We ran DFT (PBEsol) on lead replacing indium (Pb$_{In}$) (site 3 of 3) in BiIn$_7$ (No. 187) (with 7.14% lead) (remark: doubtful: differences from other cells or methods may come from unequal k-meshes, smearings or other settings) and found that its lattice parameter a is 6.777 Å, its c is 5.382 Å, its ⟨d$_{NN}$⟩ (dopant site, 12-fold coordination) is 3.364 Å and its volumetric strain based on volume per atom is 0.849 %.

We ran DFT (PBE) on mercury replacing aluminum (Hg$_{Al}$) in ordered InGa$_{0.5}$Al$_{0.5}$O$_3$ (No. 187) (1-in-4 replacement) and found that its lattice parameter a is 3.376 Å, its c is 12.18 Å, its ⟨d$_{NN}$⟩ (dopant site, 5-fold coordination) is 2.176 Å and its volumetric strain based on volume per atom is 3.377 %.

We ran DFT (PBE) on a (101)-oriented film of CuO (cupric oxide) (around 10 Å in thickness) and found that its lattice parameter a is 2.946 Å, its b-axis lattice constant is 5.941 Å, its nearest-neighbor distance averaged over all atoms is 1.900 Å and its z$_{max}$ − z$_{min}$ of the atomic positions is 8.762 Å.

When Si substituting for As in AgAlAs2P2 (C2) (1 in 8) is calculated with r2SCAN meta-GGA, the lattice parameter a is 10.32 Å, the b-axis lattice constant is 4.367 Å, the c is 7.300 Å, the ⟨d$_{NN}$⟩ (dopant site, 4-fold coordination) is 2.382 Å and the volumetric strain based on volume per atom is -0.357 %.

When Pd$_2$BaPAs (No. 99) is calculated with DFT (PBE), the lattice parameter a is 4.354 Å, the c is 5.782 Å, the mass per unit volume is 6.911 g cm⁻³, the nearest-neighbor distance averaged over all atoms is 2.664 Å and the average distance between As and its 5 nearest neighbours is 2.606 Å.

We ran r2SCAN+D3(BJ) on sulfur replacing oxygen (S$_{O}$) (site 1 of 4) in Sn$_5$CdO$_6$ (No. 25) (1-in-12 replacement) and found that its lattice parameter a is 3.496 Å, its b-axis lattice constant is 12.65 Å, its c is 4.843 Å, its ⟨d$_{NN}$⟩ (dopant site, 4-fold coordination) is 2.717 Å and its volumetric strain based on volume per atom is 5.275 %.

When PtCrTe$_2$ (No. 164) is calculated with DFT (PBEsol) (remark: doubtful), the lattice parameter a is 4.183 Å.

We ran PBE+D3(BJ) on MoWSe4 (P-6m2) and found that its lattice parameter a is 3.278 Å and its c is 12.76 Å.

When fluorine replacing oxygen (F$_{O}$) (next to 5 La and 1 Si) in La$_3$Si$_2$N$_3$O$_4$ (No. 71) (with 25% fluorine) is calculated with DFT (PBE), the lattice parameter a is 3.561 Å, the b-axis lattice constant is 3.861 Å, the c is 21.93 Å, the ⟨d$_{NN}$⟩ (dopant site, 6-fold coordination) is 2.700 Å and the volumetric strain based on volume per atom is 4.213 %.

We ran DFT (PBE) on O substituting for N in Ba6N2SbBi (P-6m2) (1 in 6) and found that its lattice parameter a is 7.671 Å.

We ran DFT (PBE) on NbTaHfC$_3$ (No. 107) and found that its lattice parameter a is 3.206 Å, its c is 13.58 Å, its mass per unit volume is 11.62 g cm⁻³, its nearest-neighbor distance averaged over all atoms is 2.243 Å and its smallest interatomic separation is 2.227 Å.

We ran DFT (PBEsol) on Te5Se (C2) and found that its lattice parameter a is 13.73 Å, its b-axis lattice constant is 4.301 Å, its c is 7.353 Å, its mass per unit volume is 6.469 g cm⁻³, its nearest-neighbor distance averaged over all atoms is 2.802 Å and its lattice parameter β (conventional cell) is 122.1 deg.

In the lab, ScAl (Pm-3m) shows a = 3.45 Å (CsCl type, 298 K). We ran DFT (PBEsol) on B2 ScAl (Pm-3m) and found that its lattice parameter a is 3.346 Å.

We ran DFT-LDA on germanium replacing carbon (Ge$_{C}$) (next to 1 Nb, 4 Ta and 1 Ti) in NbTa$_2$TiC$_4$ (No. 65) (with 6.25% germanium) and found that its lattice parameter a is 6.296 Å, its b-axis lattice constant is 8.845 Å, its c is 3.149 Å, its ⟨d$_{NN}$⟩ (dopant site, 6-fold coordination) is 2.397 Å and its volumetric strain based on volume per atom is 3.628 %.

We ran r2SCAN meta-GGA on Si$_7$C (No. 38) and found that its lattice parameter a is 3.646 Å, its b-axis lattice constant is 7.355 Å and its c is 10.39 Å.

We ran DFT (PBEsol) on Ga$_3$PAs$_2$ (No. 156) and found that its lattice parameter a is 3.949 Å and its c is 19.35 Å.

In experiments on SiO2 (P6322), a = 5.05, c = 8.25 Å (tridymite, hexagonal P6322, high-temperature form, exists 350-465 C). When SiO$_2$ (silica) (No. 182) is calculated with DFT (PBEsol), the lattice parameter a is 5.078 Å and the c is 8.602 Å.

We ran DFT (PBE) on cadmium replacing indium (Cd$_{In}$) (site 2 of 3) in ordered InP$_{0.8}$As$_{0.2}$ (No. 119) (with 10% cadmium) and found that its lattice parameter a is 4.229 Å, its c is 30.18 Å, its ⟨d$_{NN}$⟩ (dopant site, 4-fold coordination) is 2.587 Å and its volumetric strain based on volume per atom is -0.252 %.

In the lab, BaTiO3 (Amm2) shows a = 3.99, b = 5.669, c = 5.682 Å (diffraction, on the paper's own axes). When BaTiO$_3$ (barium titanate) (No. 38) is calculated with DFT (PBE), the lattice parameter a is 3.977 Å, the b-axis lattice constant is 5.798 Å and the c is 5.850 Å.

We ran PBE+D3(BJ) on gallium replacing magnesium (Ga$_{Mg}$) in ordered H$_2$Mg$_{0.5}$Zn$_{0.5}$O$_2$ (No. 12) (1-in-4 replacement) and found that its lattice parameter a is 10.90 Å, its b-axis lattice constant is 3.205 Å, its c is 5.585 Å, its ⟨d$_{NN}$⟩ (dopant site, 6-fold coordination) is 2.059 Å and its volumetric strain based on volume per atom is 4.204 %.

When GeBi$_2$Sb$_2$Se$_7$ (No. 156) is calculated with rVV10, the lattice parameter a is 4.161 Å and the c is 22.46 Å.

When gallium replacing aluminum (Ga$_{Al}$) in AlIn$_2$ScO$_6$ (No. 146) (1-in-4 replacement) is calculated with DFT (PBE), the lattice parameter a is 5.344 Å, the c is 14.22 Å, the ⟨d$_{NN}$⟩ (dopant site, 6-fold coordination) is 2.033 Å and the volumetric strain based on volume per atom is 0.983 %.

We ran DFT (PBEsol) on Ga$_3$As$_2$Sb (No. 119) and found that its lattice parameter a is 4.115 Å, its c is 17.41 Å, its mass per unit volume is 5.414 g cm⁻³, its nearest-neighbor distance averaged over all atoms is 2.499 Å and its smallest interatomic separation is 2.478 Å.

We ran DFT (PBEsol) on B substituting for Zn (site 3 of 3) in MgZnO2 (Amm2) (1 in 6) and found that its lattice parameter a is 4.122 Å, its b-axis lattice constant is 4.333 Å, its c is 13.09 Å, its ⟨d$_{NN}$⟩ (dopant site, 6-fold coordination) is 1.972 Å and its volumetric strain based on volume per atom is 1.953 %.